At the PET-MAD-S 1.6 (machine-learned potential) level, Li2LaYTe4 (P2/m) shows a shear modulus (Hill average) of 17.31 GPa, a Young's modulus (Hill average) of 44.02 GPa, a Poisson's ratio (Hill average) of 0.272, a longitudinal speed of sound in a polycrystal of 3.258 km/s, a transverse speed of sound in a polycrystal of 1.824 km/s and an elastic Debye temperature of 194.5 K.
At the r2SCAN50 level, La3YS6 (P3m1) (-1.5% (11-20) biaxial strain) shows a calculated band gap of 5.44 eV.
At the Tersoff (force field) level, zinc-blende GaAs (-1% (110) biaxial strain) shows a volume of 22.3 Å³ per atom. In the lab, unstrained GaAs (F-43m) shows a volume of 22.59 Å³/atom (diffraction).
At the PBEsol level, SrLiN (I4mm) shows a volume of 15.5 Å³ per atom.